When TiAg₂Zn in #139 is calculated with PBEsol, the calculated energy band gap is 0.0 eV. When MgTe in #216 is calculated with BLYP, the calculated direct gap E_g,dir is 2.539 eV. Experiment gives MgTe (F-43m) a band gap of 3.6 eV. When Zr₂Ti₃WC₆ in #123 is calculated with optB86b-vdW, the average DOS within approximately ±0.4 eV of the Fermi level is 0.300 states/eV per atom. We ran HSE06 on PbCd₅Se₆ in #146 and found that its lattice parameter a is 7.726 Å, its unit cell dimension c is 21.28 Å, its crystallographic density D_x is 5.629 g/cm³ and its average nearest-neighbour interatomic distance is 2.673 Å. When NaBeP in #129 is calculated with LDA, the E_form is -0.5 eV per atom. We ran PET-OMat-S (machine-learned potential) on LaAu₂Ga₂ in #139 (remark: without LO-TO splitting) and found that its ω_max(Γ) is 216 cm⁻¹. When ZrTiTe₄ in #10 is calculated with r2SCAN+D3(BJ), the volume per atom is 29 A^3/atom. When V₃Fe in #223 ((001) plane strained biaxially by -2.25%) is calculated with PET-OMat-S (machine-learned potential), the total energy per atom referenced to zero strain is 18.50 meV/atom and the average of the two in-plane principal stresses (tension taken as positive) is -10.87 GPa.